compound, space group, case, theory, average volume per atom [Å^3/atom], observed
InGaAlN₃, #8, "(001) biaxial strain, ε = -1%", PET-OMat-S (machine-learned potential), 12.5, -
HfSiO₄, #65, -, r2SCAN meta-GGA, 10.1, HfSiO4 (I41/amd): volume = 10.73 Å³/atom (diffraction)
Mo₄S₅Se₃, #6, "(001) biaxial strain, ε = +0.8%", PBE+D3(BJ), 18.4, -
Sn₂ZrTiO₆, #123, -, DFT (PBEsol), 12.9, -
Re₂AgAl, #123, -, DFT (PBE), 15.2, -
WAsI, #187, -, rev-vdW-DF2, 21.4, -
Li₂ClBr, #38, -, PET-OMAD-S (machine-learned potential), 19.5, -
Nb2CN, R-3m, -, DFT (PBEsol), 10.8, -